- AgInTeSe [P21]: MACE-MPA-0 (machine-learned potential) volume 32.1 Å³/atom
- scandium sesquioxide [R-3c, rhombohedral]: DFT (r2SCAN) volume 11.8 Å³/atom [measured: Sc2O3 (Ia-3): volume = 11.92 Å³/atom (diffraction)]
- NdAuSb2 [P4/nmm, tetragonal]: DFT (r2SCAN) volume 25.6 Å³/atom
- Ge3As2P [C2/m, monoclinic]: HSE06+D3 volume 23.1 Å³/atom